Computed values

WC run on C6Mn2P6Ru (P-31m, trigonal) (remark: not the ground state) finished: net magnetization = 0.67 μ_B/atom
DFT (PBEsol) run on AuInO2 (P6_3/mmc, hexagonal) finished: volume per atom = 14.6 Å³ per atom
WC run on InNZr2 (R-3m, rhombohedral) finished: DOS within ~0.2 eV of EF = 0.449 states/eV per atom, mean magnitude of the group velocity on the Fermi surface = 3.638 10⁵ m/s
r2SCAN meta-GGA run on Ba5O15Ta4 (P-3m1, trigonal), +2% (0001) biaxial strain finished: energy relative to the unstrained structure = 9.744 meV/atom, direction-averaged in-plane stress σip (positive for tension) = 5.255 GPa
HSEsol run on Fe2Ge2La (I4/mmm, tetragonal), +1.6% uniaxial strain parallel to [100] finished: volume per atom = 16.6 Å³ per atom
r2SCAN+rVV10 run on Ge2Sb2Se5 (R3m) (remark: without LO-TO splitting) finished: maximum zone-center phonon frequency (no LO-TO splitting) = 223 cm^-1
r2SCAN+rVV10 run on B2 CoFe (Pm-3m) finished: volume per atom = 11.3 Å³ per atom; vs experimental value: volume = 11.66 Å³/atom (diffraction)
r2SCAN meta-GGA run on SrLaSi2 (Cmcm) finished: calculated bandgap = 0.00 eV